Simulation summary

We ran MACE-MPA-0 (machine-learned potential) on MgYAg2 (space group P63/mmc) and found that its frequency of the lowest Γ-point optical mode (negative values denote imaginary frequencies) is 67.09 cm-1. We ran DFT-PBEsol on CaCu (space group P6_3/mmc, hexagonal) and found that its C44 is 9.96 GPa, its Hill-averaged Poisson ratio is 0.309, its polycrystalline longitudinal elastic wave velocity vl is 3.848 km s⁻¹, its aggregate shear-wave velocity VS is 2.024 km s⁻¹ and its θD^el is 228.3 K. We ran DFT-PBEsol on Ca4Ir2Co2AlGa (space group C2, monoclinic) and found that its volume is 19.4 Å³/atom. We ran hybrid DFT (HSE06) on LiBSe2 (space group I-42d, tetragonal) (-1.5% uniaxial strain parallel to [001]) and found that its average lateral strain is 0.549 %. When CdSnZn2O4 (space group Imm2, orthorhombic) (at the lattice parameters of MgSnZn2O4) is calculated with HSE06+D3(BJ), the calculated min. direct gap is 2.376 eV. When Sn2HfSe5S (space group Cm, monoclinic) is calculated with r²SCAN+rVV10, the calculated min. direct gap is 0.979 eV. We ran hybrid DFT (HSE06) on Cs3OsS4 (space group I4/mmm) (remark: doubtful) and found that its calculated Eg is 0.39 eV. We ran MACE-MPA-0 (machine-learned potential) on chalcopyrite CuAlS2 (space group I-42d) (-2% biaxial strain in the (110) plane) and found that its volume is 18.4 Å³/atom. When unstrained CuAlS2 (I-42d) is measured, the volume is 18.38 Å³/atom (diffraction). When CaCe2O4 (space group Fd-3m, cubic) is calculated with DFT-PBEsol, the Hill-averaged Poisson ratio is 0.350, the polycrystalline longitudinal elastic wave velocity vl is 5.161 km s⁻¹, the aggregate shear-wave velocity VS is 2.478 km s⁻¹ and the θD^el is 321.4 K. We ran GAM on MgPd5In2 (space group I4/mmm) and found that its formation enthalpy is -0.56 eV/atom. We ran DFT (r2SCAN) on Pb4CdSe5 (space group I4/mmm) and found that its volume is 28.4 Å³/atom. When InGaS2Se (space group Cmc21) is calculated with DFT (r2SCAN) (remark: doubtful: it includes the strain energy of another functional's geometry), the formation enthalpy is -0.78 eV/atom.